Calculated properties

When Zn₈SnSiGe₂ (I4/mmm, no. 139) is calculated with optB88-vdW (remark: doubtful: it includes the strain energy of another functional's geometry), the E_f is 0.2 eV/atom.
When HfZrCu (I4mm, no. 107) is calculated with MACE-MPA-0 (machine-learned potential), the E_f is -0.2 eV/atom.
We ran DFT-LDA on HfRuN (Pm) (remark: doubtful: it includes the strain energy of another functional's geometry) and found that its E_f is -1.0 eV/atom.
When MoNbCo₆ (P4/mmm, no. 123) is calculated with LAK (remark: doubtful: it includes the strain energy of another functional's geometry), the E_f is 0.4 eV/atom.
When Mg₂ZnS₃ (P3̄m1, no. 164) is calculated with GGA-PBEsol, the atomic volume is 17 A^3/atom.
We ran PET-MAD-S 1.6+D3(BJ) (machine-learned potential) on PbZn₅S₃Se₃ (Cm, no. 8) (remark: without LO-TO splitting) and found that its highest-frequency Γ mode without LO–TO splitting is 346 cm-1.
We ran GGA-PBEsol on fluorite-type SrCl₂ and found that its atomic volume is 28 A^3/atom. Experiment gives SrCl2 (Fm-3m) a volume of 28.23 Å³/atom (diffraction).
We ran r²SCAN on ordered Sn₀.₅Ge₀.₅O₂ (Cmmm, no. 65) ((010) biaxial strain, ε = +3%) and found that its atomic volume is 11 A^3/atom.